First-principles data

With PET-OMAD-S (machine-learned potential), we obtain for nickeline (NiAs) (P63/mmc) a volume per atom of 14 Å^3/atom. Experiment gives NiAs (P63/mmc) a volume of 14.07 Å³/atom (diffraction).

Calculations on TaC (F-43m) with r2SCAN yield a mean density of states in a window of roughly ±0.2 eV centred on EF of 0.320 states/eV per atom and a mean Fermi speed of 7.598 10⁵ m/s.

With PBE, we obtain for the (11-20) CaAl2PbSi surface (P3m1) (4.3 Å slab) an ionization potential (IP) of 4.3 eV.

With optB88-vdW, we obtain for the (10-10) TaMoN2 surface (P-3m1) (10.0 Å slab) (remark: doubtful: it includes the strain energy of another functional's geometry) an E_surf of 2.3 J/m^2.